{"compound": "Ag2PbSSe2", "space_group": "Cmc21", "system": "on the lattice of Ag2SnSSe2", "method": "r2SCAN", "mean distance to the nearest neighbour [Å]": 2.543, "mean distance from the Pb site to its 4 nearest neighbours [Å]": 2.608}
{"compound": "ScNi4Zn", "space_group": "F-43m", "system": "-0.75% biaxial strain in the (001) plane", "method": "HISS", "density of states within about 0.2 eV of the Fermi level [states/eV per atom]": 0.363, "energy relative to the unstrained cell [meV/atom]": 1.037, "mean in-plane stress, positive in tension [GPa]": -1.802}
{"compound": "BaAgCuSe2", "space_group": "Cmme", "method": "PBEsol", "calculated smallest direct gap [eV]": 1.203}
{"compound": "ordered Hg0.5Zn0.5S0.5Se0.5", "space_group": "P6_3mc", "method": "MACE-MPA-0 (machine-learned potential)", "elastic constant C44 [GPa]": 15.55, "Poisson's ratio (Hill average)": 0.339, "longitudinal speed of sound in a polycrystal [km/s]": 3.532, "transverse speed of sound in a polycrystal [km/s]": 1.743, "elastic Debye temperature [K]": 198.4}
{"compound": "geversite (PtSb2)", "method": "SevenNet-0 (machine-learned potential)", "volume [Å³/atom]": 23.6, "measured": "volume 22.28 Å³/atom (diffraction)"}
{"compound": "Sr2Bi2O7", "space_group": "C2/m", "method": "PBEsol", "remark": "doubtful", "hole mass (harmonic mean over directions) [m_e]": 2.542}
{"compound": "HgO", "space_group": "P6_3mc", "method": "HSE06", "calculated band gap [eV]": 0.00, "measured": "HgO (Pnma): band gap 1.9 eV (powder)"}
{"compound": "Zn3CuO4", "space_group": "P-43m", "method": "r2SCAN", "calculated band gap [eV]": 0.00}
{"compound": "Fe4PtPdNi2", "space_group": "Cmmm", "system": "at 2.5 GPa", "method": "LDA", "net magnetic moment [μB/atom]": 1.55}
{"compound": "Ag5FCl4", "space_group": "I4/mmm", "method": "PBEsol", "calculated smallest direct gap [eV]": 1.114}
{"compound": "FeIr6Cu", "space_group": "P4/mmm", "system": "-1.2% uniaxial strain along [110]", "method": "PBEsol", "net magnetic moment [μB/atom]": 0.35}
{"compound": "Sr5Pt2Sn", "space_group": "I4/mcm", "method": "PBEsol", "elastic constant C33 [GPa]": 47.06, "elastic constant C44 [GPa]": 20.60, "Poisson's ratio (Hill average)": 0.289, "longitudinal speed of sound in a polycrystal [km/s]": 3.065, "transverse speed of sound in a polycrystal [km/s]": 1.669, "elastic Debye temperature [K]": 175.6}
{"compound": "ordered Hf0.75Zr0.25Ru", "space_group": "Fmmm", "method": "HSE06", "remark": "doubtful: it includes the strain energy of another functional's geometry", "formation energy [eV/atom]": -0.98}
{"compound": "Eu2H3Cl", "space_group": "P-3m1", "system": "+2.4% biaxial strain in the (0001) plane, other dimensions held", "method": "PET-OMat-S (machine-learned potential)", "energy relative to the unstrained cell [meV/atom]": 6.252, "mean in-plane stress, positive in tension [GPa]": 2.504}
{"compound": "ordered Zn0.5Cd0.5S0.25Se0.75", "space_group": "P-42_1m", "method": "LDA", "hole mass (harmonic mean over directions) [m_e]": 0.197}
{"compound": "Fe5PtPdNi", "space_group": "Amm2", "method": "PBEsol", "longest distance from Pt to its first shell of neighbours [Å]": 2.610}